[DFT-PBEsol] CSi3 (11-20) surface (P3m1), t_film = 6.7 Å: IP = 4.7 eV
[HSE06@PBE] Cs2ClBr (R-3m), (10-10) surface, 7.4 Å film: calculated Eg^dir = 4.702 eV
[DFT-PBE] PdPb2 (101) surface (I4/mcm), t_film = 9.1 Å: N(E) within ~0.2 eV of EF = 0.590 states/eV per atom
[DFT (r2SCAN)] C11b NbSi2 (001) surface, t_film = 8.2 Å: work function Φ = 4.2 eV [measured: NbSi2 (P6222): work function 4.18 eV (298 K)]
[DFT-PBEsol] VNbC2 (11-20) surface (P-6m2), t_film = 6.1 Å: surface energy per unit area = 3.2 J/m^2
[r2SCAN+D3(BJ)] ordered In0.5Ga0.5Se (P-3m1), freestanding sheet, N = 2 layers (remark: doubtful): IP = 6.1 eV
[PBE+D3(BJ)] GeSSe (P3m1) (remark: without LO-TO splitting): maximum zone-center phonon frequency (no LO-TO splitting) = 355 cm⁻¹
[DFT-PBEsol] AgI (Fm-3m): cell volume per atom = 27 Å^3/atom [measured: AgI (P6mm): volume 34.45 Å³/atom (diffraction)]
[PBE+D3] Ga3Al3As2PSb3 (10-10) surface (P31m), t_film = 6.3 Å: EA = 4.5 eV
[DFT-PBE] Hf2ZrTiO8 (010) surface (Cmm2), t_film = 10.2 Å: average nearest-neighbor distance ⟨dNN⟩ = 1.995 Å, slab thickness between the outermost nuclei = 9.397 Å, smallest interatomic separation = 1.799 Å
[DFT-PBEsol] NbWO4 (010) surface (Cmmm), t_film = 14.1 Å: average nearest-neighbor distance ⟨dNN⟩ = 1.963 Å, slab thickness between the outermost nuclei = 13.74 Å, smallest interatomic separation = 1.869 Å
[DFT-PBEsol] Sc2O3 (R-3c), neutral Sc interstitial (Sc_i), 40-atom supercell: max. displacement of host atoms = 0.433 Å